When W18O49 in P2/m is calculated with BEEF-vdW, the spin moment of W is 0.00 μB.
Experiment gives ErPt2 (Fd-3m) a = 7.575 Å (diffraction). We ran LDA on ErPt2 in Fd-3m and found that its lattice constant a is 7.496 Å.
When γ-Ni31Si12 is calculated with B3LYP, the spin moment of Ni is 0.00 μB.
Experimentally, Ga4SnSe7 (Pc) has a band gap of 2.55 eV (monoclinic, single crystal). When Ga4SnSe7 in Pc, No. 7 (geometry optimized at the r²SCAN+rVV10 level) is calculated with G0W0@HSE06, the computed least direct gap is 3.26 eV.